Simulation summary

Formula & Symmetry & experimental value & Theory & Atomic volume [Å³/atom] \\
\hline
Zr2TiN3 & No. 71 & - & DFT-r2SCAN & 11.3 \\
CuMg7In8F40 & No. 2 & - & DFT-r2SCAN & 13.1 \\
corundum-type Mg4Nb2O9 & - & volume = 10.79 Å³/atom (diffraction) & DFT-HSE06 & 10.8 \\
HfMoN2 & P63/mmc & - & DFT-r2SCAN & 10.8 \\
Ba7Ga32SnO56 & No. 5 & - & DFT-r2SCAN & 14.9 \\
kamiokite (Fe2Mo3O8) & - & volume = 11.20 Å³/atom (diffraction) & r2SCAN+U & 11.3 \\
NiPd2Te2 & Ibam & - & r2SCAN+rVV10 & 18.4 \\
Cs2AgBiCl6 double perovskite & Fm-3m & volume = 31.43 Å³/atom (293 K, diffraction) & optB86b-vdW & 31.0 \\
LiMg8Ge4 & No. 221 & - & r2SCAN+rVV10 & 20.3 \\
Mg8Hg3ZrS12 & P1 & - & DFT-r2SCAN & 24.1 \\
Ag2CdSiTe2Se2 & No. 5 & - & DFT-r2SCAN & 28.5 \\
Nb5W4 & No. 139 & - & DFT-r2SCAN & 16.9 \\